In experiments on LaFeO3 (Pnma), the formation enthalpy is -1374 kJ/mol (298 K). cubic LaFeO₃ (Pm-3m) was studied in PBEsol (remark: doubtful), where its enthalpy of formation equals -2.47 eV atom⁻¹.
TaNi₃ (Pm-3m) was studied in rev-vdW-DF2, where its enthalpy of formation equals -0.20 eV atom⁻¹.
Within PBEsol, Cd₆Hg₂Se₅Te₃ (P3m1) is found to have an enthalpy of formation of -0.40 eV atom⁻¹.
ordered Ga₀.₇₅Al₀.₂₅As (Pm) was studied in LAK (remark: doubtful: it includes the strain energy of another functional's geometry), where its enthalpy of formation equals -0.49 eV atom⁻¹.
Fe4RuIrAl6 (I4/mmm) was studied in PBEsol, where its enthalpy of formation equals -0.51 eV atom⁻¹.
Within PBEsol, Ga5Al3N7P (P3m1) is found to have an enthalpy of formation of -0.71 eV atom⁻¹.
CaTi₂O₅ (Pmmn) was studied in BEEF-vdW, where its enthalpy of formation equals -3.20 eV atom⁻¹.
Within r²SCAN-L, Rh2CuGa (Fm-3m) is found to have an enthalpy of formation of -0.37 eV atom⁻¹.
K2NbSbO6 (Fm-3m) was studied in r2SCAN, where its enthalpy of formation equals -2.32 eV atom⁻¹.
Rb₂N₃I (P4/mbm) was studied in LDA (remark: doubtful: it includes the strain energy of another functional's geometry), where its enthalpy of formation equals -1.00 eV atom⁻¹.
MgBeHg2S4 (I-42m) was studied in r2SCAN, where its enthalpy of formation equals -0.80 eV atom⁻¹.
Within optB88-vdW, half-Heusler YPtSb is found to have an enthalpy of formation of -1.19 eV atom⁻¹.